Computed values

We ran DFT (PBEsol) on UCu2Si2 [P4/nmm] and found that its volume is 15.2 Å³ per atom. In the lab, UCu2Si2 (I4/mmm) shows a volume of 15.75 Å³/atom (diffraction). When the (110) surface of Au4Al [I4/m] (10.2 Å film) is calculated with r2SCAN+SOC (remark: doubtful: it includes the strain energy of another functional's geometry), the surface energy is 0.72 J/m². We ran MACE-MPA-0 (machine-learned potential) on a neutral W-on-Se antisite (site 1 of 4) in NbW2ReSe8 [Imm2] (24-atom supercell, referenced to the pure elements) (remark: doubtful: it includes the strain energy of another functional's geometry) and found that its formation energy is 4.44 eV. We ran DFT (r2SCAN) on a neutral W vacancy defect (next to 6 Mo and 2 Nb) in NbW6Mo5 [Immm] (24-atom supercell, referenced to the pure elements) and found that its formation energy is 3.33 eV. We ran DFT (r2SCAN) on Bi on the Sc site in ScCoBN [P4/nmm] (1 of 8 replaced) and found that its lattice constant a is 3.348 Å, its lattice constant c is 7.314 Å, its mean distance from the doped site to its 5 nearest neighbours is 2.529 Å and its change in volume per atom is 3.327 %. When a (11-20)-oriented surface of ordered In0.75Al0.25P [R-3m] (thickness t = 9.5 Å) is calculated with r2SCAN+D4, the work function is 4.92 eV. When a (100)-oriented surface of Zn2GaPN4 [I-4] (thickness t = 11.1 Å) is calculated with HSEsol, the calculated band gap is 1.92 eV. We ran DFT (r2SCAN) on Ta2WC3 [I4/mmm] and found that its lattice constant a is 3.133 Å, its lattice constant c is 13.28 Å, its density is 14.82 g/cm³, its mean distance to the nearest neighbour is 2.194 Å and its shortest distance between two atoms is 2.171 Å. When MnFe2CoNi8 [P4/mmm] is calculated with DFT (r2SCAN), the density of states within about 0.4 eV of the Fermi level is 0.564 states/eV per atom, the spin polarisation near the Fermi level is -46.38 % and the largest spin moment on one atom is 3.546 μB. When a (001)-oriented surface of BaH4O2Br2 [C2/c] (thickness t = 7.6 Å) is calculated with DFT (r2SCAN), the surface energy is 0.21 J/m². When the (010) surface of CsThS2F [P21/m] (4.2 Å film) is calculated with DFT (PBEsol), the surface energy is 0.51 J/m². We ran DFT (PBEsol) on Cu5NiAl6 [P2/m] (remark: doubtful) and found that its density of states within about 0.4 eV of the Fermi level is 0.240 states/eV per atom. When a (100)-oriented surface of Y2RhNiAl [Imm2] (thickness t = 4.1 Å) is calculated with hybrid DFT (HSE06) (remark: doubtful: it includes the strain energy of another functional's geometry), the surface energy is 1.33 J/m². When a (001)-oriented surface of LaAgZn2 [Pnma] (thickness t = 5.1 Å) is calculated with DFT (r2SCAN), the mean distance to the nearest neighbour is 2.739 Å, the distance between the film's outermost nuclei is 3.325 Å and the shortest distance between two atoms is 2.597 Å. We ran PET-OMat-S (machine-learned potential) on a (001)-oriented surface of KAuS3 [C2/c] (thickness t = 13.8 Å) and found that its surface energy is 0.04 J/m². When a neutral Se vacancy (site 3 of 4) in Nb2WReSe8 [Pmm2] (24-atom cell) is calculated with hybrid DFT (HSE06), the density of states within about 0.4 eV of the Fermi level is 0.209 states/eV per atom, the spin polarisation near the Fermi level is -58.48 %, the net spin moment of the cell is 3.977 μB and the largest spin moment on one atom is 0.612 μB. We ran hybrid DFT (HSE06) on TaNb2VN4 [P3m1] and found that its density of states within about 0.4 eV of the Fermi level is 0.051 states/eV per atom. When In3SbS6 [P21/m] is calculated with r2SCAN+SOC, the calculated smallest direct gap is 1.880 eV. We ran r2SCANh on a neutral Ga-on-In antisite (site 2 of 2) in ordered In0.375Ga0.625As [Fmm2] (32-atom host supercell) and found that its calculated widest gap near the Fermi level is 0.870 eV and its calculated gap between filled and empty levels is 0.870 eV. We ran DFT (r2SCAN) on a (100)-oriented surface of RbSrCl2Br [P4/mbm] (thickness t = 11.4 Å) and found that its ionization potential is 6.90 eV. When Cs2KInBr4 [I4/mmm] is calculated with r2SCAN-L (remark: doubtful: the cell and its end members may not have kept one structure), the energy of mixing from K3InBr4 and Cs3InBr4 in the I4/mmm structure is 25.83 meV/atom. We ran DFT (r2SCAN) on a (110)-oriented surface of V4Cr5 [I4/mmm] (thickness t = 12.2 Å) and found that its mean distance to the nearest neighbour is 2.437 Å, its distance between the film's outermost nuclei is 10.09 Å and its shortest distance between two atoms is 2.394 Å. When Ca on the Y site (site 1 of 3) in Y3Sc2In2N7 [R3m] (1 of 9 replaced) is calculated with MACE-MPA-0 (machine-learned potential), the substitution energy is 1.20 eV. When a (10-10)-oriented surface of La3CrAl3Ge2 [P-62m] (thickness t = 12.4 Å) is calculated with r2SCAN+rVV10, the net magnetic moment is 0.42 μB per atom. When ZnCdTaN3 [C2/m] is calculated with hybrid DFT (HSE06) (remark: doubtful: it includes the strain energy of another functional's geometry), the energy of mixing from Cd2TaN3 and Zn2TaN3 in the C2/m structure is 10.68 meV/atom. When Ti2Mo2C3 [R-3m] is calculated with AM05, the density of states within about 0.4 eV of the Fermi level is 0.342 states/eV per atom. We ran r2SCAN+SOC on a (110)-oriented surface of Ir3Rh2 [I4/mmm] (thickness t = 7.6 Å) and found that its density of states within about 0.2 eV of the Fermi level is 1.494 states/eV per atom. We ran MS1 on a (100) film of CsVS3 (≈10-Å-thick layer with the outermost S substituted by Se, indices in the ordered crystal's lattice basis) and found that its ionization potential is 4.31 eV. When a (010)-oriented surface of BaPt2GeBi [P21/m] (thickness t = 4.7 Å) is calculated with DFT (PBEsol), the calculated band gap is 0.00 eV. We ran MACE-MPA-0 (machine-learned potential) on a (110)-oriented surface of Y2CoZn [Fm-3m] (thickness t = 12.0 Å) and found that its surface energy is 1.01 J/m². When a neutral Mn-on-Rh antisite in Ca2MnRh3 [R-3m] (36-atom supercell, referenced to the pure elements) is calculated with MACE-MPA-0 (machine-learned potential), the formation energy is 0.96 eV. We ran DFT (PBEsol) on CoPt2Al4 [R-3m] and found that its density of states within about 0.4 eV of the Fermi level is 0.255 states/eV per atom.